Simulation summary

Crystal	Space group	System	observed	Theory	Remark	Result
WGeSi	Pm, monoclinic	-	-	PBEsol	-	near-Fermi-level density of states (DOS, window half-width ≈ 0.4 eV) 0.210 states/eV per atom
MoVGe4	P2_1/m, monoclinic	-3% uniaxial strain along [100]	-	r2SCAN	-	near-Fermi-level density of states (DOS, window half-width ≈ 0.4 eV) 0.412 states/eV per atom
Sc5Y2N7	R-3m, rhombohedral	+1% biaxial strain in the (0001) plane	-	LDA	-	near-Fermi-level density of states (DOS, window half-width ≈ 0.4 eV) 0.047 states/eV per atom; energy difference ΔE with respect to the unstrained lattice 3.196 meV per atom; mean in-plane normal stress in the tension-positive convention 4.484 GPa
CoPd3Si8	Pmmm	-	-	r2SCAN+rVV10	-	near-Fermi-level density of states (DOS, window half-width ≈ 0.4 eV) 0.213 states/eV per atom
Sn4Ge7Si	P3m1, trigonal	+0.8% biaxial strain in the (0001) plane	-	r2SCAN+rVV10	-	near-Fermi-level density of states (DOS, window half-width ≈ 0.4 eV) 0.106 states/eV per atom
TaWMo2Se8	P-6m2	-	-	PBE+D3(BJ)	-	near-Fermi-level density of states (DOS, window half-width ≈ 0.4 eV) 0.203 states/eV per atom
Co4YB	P6/mmm, hexagonal	spins ferromagnetic	Co4YB (P6/mmm): ordered moment = 1.6 μB (powder, for Co, neutron diffraction)	PBEsol	-	near-Fermi-level density of states (DOS, window half-width ≈ 0.4 eV) 1.135 states/eV per atom; spin polarization near the Fermi level -52.86 %; maximum site-projected spin moment 1.564 μB
Ga3In3N4As2	P3m1, trigonal	+1% biaxial strain in the (10-10) plane	-	PBE	-	near-Fermi-level density of states (DOS, window half-width ≈ 0.4 eV) 0.086 states/eV per atom; energy difference ΔE with respect to the unstrained lattice 1.864 meV per atom; mean in-plane normal stress in the tension-positive convention 1.734 GPa
WRe2SnTe8	Pm	at 8 GPa	-	r2SCAN	-	near-Fermi-level density of states (DOS, window half-width ≈ 0.4 eV) 0.483 states/eV per atom
Mn5Zr5Si6	P31m, trigonal	-	-	PBEsol	-	near-Fermi-level density of states (DOS, window half-width ≈ 0.4 eV) 0.747 states/eV per atom; spin polarization near the Fermi level -8.43 %; maximum site-projected spin moment 2.900 μB
Al8Mn4Ti	I4/mmm, tetragonal	+2.25% shear strain between [110] and [001]	-	LDA	-	near-Fermi-level density of states (DOS, window half-width ≈ 0.4 eV) 0.758 states/eV per atom
TaZrSe4	P-3m1	on the lattice of TaMoSe4	-	vdW-DF	-	near-Fermi-level density of states (DOS, window half-width ≈ 0.4 eV) 0.582 states/eV per atom
Y3ReB7	Cmcm	-	-	PBE	doubtful	near-Fermi-level density of states (DOS, window half-width ≈ 0.4 eV) 0.274 states/eV per atom
Ga6SbPSe4	C2/m	on the lattice of Ga6SbPTe4	-	PBE+D3(BJ)	-	near-Fermi-level density of states (DOS, window half-width ≈ 0.4 eV) 0.359 states/eV per atom
VHf3O8	Pmmm, orthorhombic	-	-	vdW-DF-cx	doubtful	near-Fermi-level density of states (DOS, window half-width ≈ 0.4 eV) 0.213 states/eV per atom; spin polarization near the Fermi level 99.80 %
AlB2Sb3	P-6m2, hexagonal	-	-	PBE+D3(BJ)	-	near-Fermi-level density of states (DOS, window half-width ≈ 0.4 eV) 0.331 states/eV per atom
ZrCo6SiGe5	P6mm, hexagonal	-	-	LDA	doubtful: the average over energy may be far from the value at the Fermi level itself, and can even change the other way	near-Fermi-level density of states (DOS, window half-width ≈ 0.4 eV) 0.712 states/eV per atom
Mn2OS	R-3m	spins alternating (10-10) planes	-	PBEsol	-	near-Fermi-level density of states (DOS, window half-width ≈ 0.4 eV) 0.500 states/eV per atom; maximum site-projected spin moment 4.009 μB; total energy relative to the ferromagnetically initialized calculation -6.09 meV per Mn atom
V4TaHfN6	P3m1, trigonal	-1.6% biaxial strain in the (10-10) plane	-	LDA	-	near-Fermi-level density of states (DOS, window half-width ≈ 0.4 eV) 0.665 states/eV per atom; energy difference ΔE with respect to the unstrained lattice 8.236 meV per atom; mean in-plane normal stress in the tension-positive convention -8.621 GPa
W3HfC2	P6_3/mmc, hexagonal	+2% biaxial strain in the (0001) plane	-	WC	-	near-Fermi-level density of states (DOS, window half-width ≈ 0.4 eV) 0.773 states/eV per atom; energy difference ΔE with respect to the unstrained lattice 12.81 meV per atom; mean in-plane normal stress in the tension-positive convention 7.270 GPa
ordered Si1.5Ge0.5C	Cm, monoclinic	+1.5% biaxial strain in the (001) plane	-	PBEsol	-	near-Fermi-level density of states (DOS, window half-width ≈ 0.4 eV) 0.141 states/eV per atom; energy difference ΔE with respect to the unstrained lattice 3.440 meV per atom; mean in-plane normal stress in the tension-positive convention 3.204 GPa
Ti8C5	R-3m, rhombohedral	+3% biaxial strain in the (0001) plane	-	r2SCAN	-	near-Fermi-level density of states (DOS, window half-width ≈ 0.4 eV) 0.484 states/eV per atom; energy difference ΔE with respect to the unstrained lattice 27.64 meV per atom; mean in-plane normal stress in the tension-positive convention 11.53 GPa
PbSi5C5Sn	Pm	-	-	LDA	-	near-Fermi-level density of states (DOS, window half-width ≈ 0.4 eV) 0.178 states/eV per atom
La5Sb3	P63/mcm	on the lattice of La5Pb3	-	LDA	-	near-Fermi-level density of states (DOS, window half-width ≈ 0.4 eV) 1.029 states/eV per atom
TaNb3Si2C6	P3m1	-	-	LDA	-	near-Fermi-level density of states (DOS, window half-width ≈ 0.4 eV) 0.387 states/eV per atom
CoPt3Si8	R-3m	-	-	SCAN	-	near-Fermi-level density of states (DOS, window half-width ≈ 0.4 eV) 0.145 states/eV per atom
Mo2W5N7	P-6m2, hexagonal	at 6 GPa	-	PBEsol	-	near-Fermi-level density of states (DOS, window half-width ≈ 0.4 eV) 0.510 states/eV per atom
RhIrO4	Pmn21	-	-	PBE	-	near-Fermi-level density of states (DOS, window half-width ≈ 0.4 eV) 0.510 states/eV per atom
ZrCo6Ge6	P6/mmm	+0.8% biaxial strain in the (11-20) plane	-	r2SCAN	-	near-Fermi-level density of states (DOS, window half-width ≈ 0.4 eV) 0.576 states/eV per atom
MoW2TaSe8	Pmm2, orthorhombic	-	-	LDA	-	near-Fermi-level density of states (DOS, window half-width ≈ 0.4 eV) 0.337 states/eV per atom
Ga5BN4P2	P3m1, trigonal	-	-	r2SCAN	-	near-Fermi-level density of states (DOS, window half-width ≈ 0.4 eV) 0.041 states/eV per atom
V4TaHf	R-3m, rhombohedral	-	-	TPSS	doubtful	near-Fermi-level density of states (DOS, window half-width ≈ 0.4 eV) 1.459 states/eV per atom